Calculated properties

Calculations on La2SrIn in P4/mmm with LDA (remark: doubtful) yield a density of states within about 0.2 eV of the Fermi energy of 1.624 states/eV per atom. With SCAN, we obtain for TiZn2Ga in P4/mmm a density of states within about 0.2 eV of the Fermi energy of 0.343 states/eV per atom and an average electron speed at the Fermi level of 5.673 10⁵ m/s. With MGGAC, we obtain for PdNiIn2 in P4/mmm a density of states within about 0.2 eV of the Fermi energy of 0.350 states/eV per atom and an average electron speed at the Fermi level of 8.771 10⁵ m/s. Calculations on Nb7Pt in P4/mmm with PBEsol (remark: doubtful: the average over energy may be far from the value at the Fermi level itself, and can even change the other way) yield a density of states within about 0.2 eV of the Fermi energy of 0.749 states/eV per atom. With HSE06, we obtain for ZrMoSi in Fmmm a density of states within about 0.2 eV of the Fermi energy of 0.517 states/eV per atom. Calculations on TiRuRhAl in F-43m with PBEsol yield a density of states within about 0.2 eV of the Fermi energy of 0.070 states/eV per atom, a Hill-averaged shear modulus G_H of 128.5 GPa, a Young's modulus (Voigt–Reuss–Hill average) of 324.7 GPa, an elastic constant C11 of 412.6 GPa, an elastic constant C12 of 136.2 GPa and an elastic constant C44 of 122.5 GPa. With LDA, we obtain for Ta2NbWS6 in R3 a density of states within about 0.2 eV of the Fermi energy of 0.552 states/eV per atom. Calculations on In3Te4 in R-3m (-1.5% uniaxial strain along [1-100]) with HISS+SOC yield a density of states within about 0.2 eV of the Fermi energy of 0.174 states/eV per atom. With r2SCAN+rVV10, we obtain for Y2HfNiCu2Al3 in Amm2 a density of states within about 0.2 eV of the Fermi energy of 0.688 states/eV per atom. With r2SCAN, we obtain for Sn3Ge5 in R3m a density of states within about 0.2 eV of the Fermi energy of 0.091 states/eV per atom. Calculations on BaCuInSn in R3m (on the lattice of BaPdInSn) with HSE06 yield a density of states within about 0.2 eV of the Fermi energy of 0.400 states/eV per atom and an average electron speed at the Fermi level of 4.047 10⁵ m/s. With r2SCAN+rVV10, we obtain for ScAgSn2 in P4/mmm a density of states within about 0.2 eV of the Fermi energy of 0.454 states/eV per atom. With PBEsol, we obtain for TiMoPtAl5 in Pmm2 a density of states within about 0.2 eV of the Fermi energy of 0.573 states/eV per atom, a Hill-averaged shear modulus G_H of 79.95 GPa, a Young's modulus (Voigt–Reuss–Hill average) of 202.8 GPa, a Poisson's ratio (Voigt–Reuss–Hill average) of 0.268, a polycrystalline P-wave velocity of 6.202 km s⁻¹ and a transverse sound velocity v_t of the polycrystalline aggregate of 3.491 km s⁻¹. Calculations on Zn3Ga in I4/mmm with LDA yield a density of states within about 0.2 eV of the Fermi energy of 0.291 states/eV per atom and an average electron speed at the Fermi level of 14.14 10⁵ m/s. With BEEF-vdW, we obtain for Mg3Pd4Zn2 in P-3m1 a density of states within about 0.2 eV of the Fermi energy of 0.349 states/eV per atom. Calculations on La3SnO in Imm2 with LDA yield a density of states within about 0.2 eV of the Fermi energy of 0.772 states/eV per atom. Calculations on Hf4N2AsSb in P-6m2 with mBEEF yield a density of states within about 0.2 eV of the Fermi energy of 0.328 states/eV per atom. Calculations on delta-Pd2Al3 in P-3m1 (+1% biaxial strain in the (11-20) plane) with WC yield a density of states within about 0.2 eV of the Fermi energy of 0.237 states/eV per atom. Calculations on SrCaPt3Zn in R3m (+0.75% uniaxial strain along [1-100]) with LDA yield a density of states within about 0.2 eV of the Fermi energy of 0.270 states/eV per atom, a ΔE vs. the undeformed cell of 0.596 meV per atom and an applied uniaxial stress (σ > 0 for tension) of 1.394 GPa. Calculations on Cu3Pt in Pm-3m with PBEsol yield a density of states within about 0.2 eV of the Fermi energy of 0.489 states/eV per atom, a Drude ħω_p (rms average over x, y and z) of 6.625 eV and a direction-averaged resistivity scaling figure of merit (ρ_0λ) of 8.517 10⁻¹⁶ Ω m². Calculations on Cu2In2SnSb in P-4m2 with HSE06 yield a density of states within about 0.2 eV of the Fermi energy of 0.334 states/eV per atom. Calculations on TaGa2Al3 in P-4m2 (on the lattice of HfGa2Al3) with r2SCAN+SOC yield a density of states within about 0.2 eV of the Fermi energy of 0.406 states/eV per atom. Calculations on PtTe in R-3m (+1.6% biaxial strain in the (0001) plane, other dimensions held) with OFR2 yield a density of states within about 0.2 eV of the Fermi energy of 0.476 states/eV per atom and an average electron speed at the Fermi level of 7.594 10⁵ m/s. With HSE06, we obtain for Ta2CoAl3 in R-3m (at 2.5 GPa) a density of states within about 0.2 eV of the Fermi energy of 0.501 states/eV per atom. Calculations on Mg2ScZn6 in P6/mmm with HSE06 yield a density of states within about 0.2 eV of the Fermi energy of 0.414 states/eV per atom. Calculations on LaSc2In3 in P4/mmm with PBEsol yield a density of states within about 0.2 eV of the Fermi energy of 0.639 states/eV per atom, a Hill-averaged shear modulus G_H of 27.26 GPa, a Young's modulus (Voigt–Reuss–Hill average) of 71.75 GPa, an elastic constant C11 of 72.59 GPa, an elastic constant C12 of 60.46 GPa and an elastic constant C13 of 57.77 GPa. With vdW-DF3-opt1, we obtain for Sc2GeSe in R-3m a density of states within about 0.2 eV of the Fermi energy of 0.223 states/eV per atom and an average electron speed at the Fermi level of 5.241 10⁵ m/s. With AM05, we obtain for Ni2WCu in P4/mmm a density of states within about 0.2 eV of the Fermi energy of 0.568 states/eV per atom and an average electron speed at the Fermi level of 4.142 10⁵ m/s. With HSE06, we obtain for RuRhPt2 in P4/mmm a density of states within about 0.2 eV of the Fermi energy of 1.020 states/eV per atom and an average electron speed at the Fermi level of 5.560 10⁵ m/s. Calculations on TaW3 in Immm (-2% biaxial strain in the (001) plane) with r2SCAN yield a density of states within about 0.2 eV of the Fermi energy of 0.356 states/eV per atom, an average electron speed at the Fermi level of 8.060 10⁵ m/s, a ΔE vs. the undeformed cell of 20.92 meV per atom and a mean in-plane stress (negative in compression) of -10.40 GPa. Calculations on delafossite PdCoO2 (at 5 GPa) with r2SCAN+rVV10 yield a density of states within about 0.2 eV of the Fermi energy of 0.112 states/eV per atom, a Drude ħω_p (rms average over x, y and z) of 3.920 eV, a basal-plane Drude plasma energy ħω_p of 4.798 eV, a direction-averaged resistivity scaling figure of merit (ρ_0λ) of 22.82 10⁻¹⁶ Ω m², a resistivity–mean free path product in the basal plane of 15.23 10⁻¹⁶ Ω m² and a c-axis resistivity scaling figure of merit (ρ_0λ) of 5964 10⁻¹⁶ Ω m². Experimentally, PdCoO2 (R-3m) has a plasma energy of 4.13 eV (in the basal plane, at 295 K, from the optical conductivity, on a single crystal). With WC, we obtain for SrSn in Cmcm a density of states within about 0.2 eV of the Fermi energy of 0.484 states/eV per atom and an average electron speed at the Fermi level of 4.074 10⁵ m/s.